Computed values

cubic MgSiF6 (magnesium fluorosilicate) in No. 225 by DFT-PBE -> atomic volume 12.8 Å³ per atom
tetragonal MnPd2Zn in No. 139 by DFT-r2SCAN -> atomic volume 14.3 Å³ per atom
rhombohedral IrB3S3 in No. 148 by DFT-r2SCAN -> atomic volume 12.1 Å³ per atom
Co2SnSe4 in Pmn21 by DFT-r2SCAN -> atomic volume 25.1 Å³ per atom
hexagonal Li3P in P63/mmc by DFT-PBE -> atomic volume 14.6 Å³ per atom [experiment: volume = 14.63 Å³/atom (167 K, diffraction)]
tetragonal V7Al3 in No. 87 by DFT-r2SCAN -> atomic volume 14.3 Å³ per atom
orthorhombic Rb5Nb4VO15 in No. 28 by r²SCAN+rVV10 -> atomic volume 14.8 Å³ per atom
monoclinic SnBrCl in No. 8 by r²SCAN+rVV10 -> atomic volume 31.4 Å³ per atom
orthorhombic ZnHfNb2N4 in No. 58 by DFT-r2SCAN -> atomic volume 10.7 Å³ per atom
monoclinic Sr3CuRu2O9 in No. 15 by DFT-HSE06 -> atomic volume 12.1 Å³ per atom
Mg3N2 in P-3m1 by r²SCAN+rVV10 -> atomic volume 11.4 Å³ per atom
triclinic Li3AuCl4 in No. 2 by DFT-r2SCAN -> atomic volume 19.6 Å³ per atom
rutile ZnF2 in P42/mnm, no spin by r²SCAN+U -> atomic volume 11.5 Å³ per atom [experiment: ZnF2 (P42/mnm): volume = 11.55 Å³/atom (diffraction)]
hexagonal RhTeCl in No. 186 by r²SCAN+D4 -> atomic volume 23.4 Å³ per atom
orthorhombic SbBO3 in No. 33 by DFT (LDA) -> atomic volume 12.7 Å³ per atom
rhombohedral Pb2GaSbO6 in No. 146 by r²SCAN+rVV10 -> atomic volume 12.4 Å³ per atom
monoclinic Ag2HgO2 in No. 12 by r²SCAN+rVV10 -> atomic volume 17.1 Å³ per atom [experiment: Ag2HgO2 (P43212): volume = 16.05 Å³/atom (diffraction)]
tetragonal W4MnB3 in No. 140 by DFT-r2SCAN -> atomic volume 11.2 Å³ per atom
tetragonal NiSc4BN4 in No. 129 by DFT-PBE -> atomic volume 11.0 Å³ per atom
barium gadolinium niobate double perovskite in No. 87 by DFT-PBE -> atomic volume 15.6 Å³ per atom [experiment: volume = 15.33 Å³/atom (diffraction)]
tetragonal La3Mn4Al4 in No. 139 by DFT-r2SCAN -> atomic volume 23.1 Å³ per atom
orthorhombic K2LiAlP2 in No. 72 by DFT-r2SCAN -> atomic volume 23.0 Å³ per atom
cubic GdPt in No. 225 by DFT-PBE -> atomic volume 24.6 Å³ per atom [experiment: GdPt (Pnma): volume = 22.25 Å³/atom (diffraction)]
Sc2SeS2 in Immm by r²SCAN+rVV10 -> atomic volume 22.5 Å³ per atom
triclinic TcO(SO4)·H2O in No. 2 by DFT-r2SCAN -> atomic volume 11.5 Å³ per atom
tetragonal RbLi2Au2 in No. 139 by DFT-r2SCAN -> atomic volume 23.9 Å³ per atom
Rh9Sb10 in C2/m by DFT-PBE -> atomic volume 20.3 Å³ per atom
LiBiF6 in R-3 by DFT-PBE -> atomic volume 15.3 Å³ per atom [experiment: volume = 13.55 Å³/atom (diffraction)]
KAlS2 in C2/c by HSEsol -> atomic volume 26.3 Å³ per atom
tetragonal Cs3BiBr6 (cesium hexabromobismuthate(III)) in No. 87 by r²SCAN+rVV10 -> atomic volume 43.9 Å³ per atom
rhombohedral CdNbO3 in No. 167, spin-unpolarized by DFT-r2SCAN -> atomic volume 12.1 Å³ per atom
cubic PtSbSe in No. 198 by DFT-r2SCAN -> atomic volume 21.7 Å³ per atom